AM05 run on Si4C3Ge in Amm2, +2.4% uniaxial strain along [010] finished: computed Eg = 0.00 eV
revPBE run on thallium fluoride (TlF) in #225 finished: computed Eg = 2.08 eV
hybrid DFT (HSE06) run on 2H-CuGaO2 in #194 finished: computed Eg = 2.46 eV; vs expt.: CuGaO2 (Pna21): band gap 1.47 eV (powder, diffuse reflectance absorption edge)
GFN1-xTB (tight binding) run on ordered MoS0.5Se1.5 in #164, (0001)-plane biaxial strain: +1.6%, cell clamped out of plane (remark: doubtful: it relaxed to a cell whose proportions differ from the given one's by over 8%) finished: computed Eg = 0.64 eV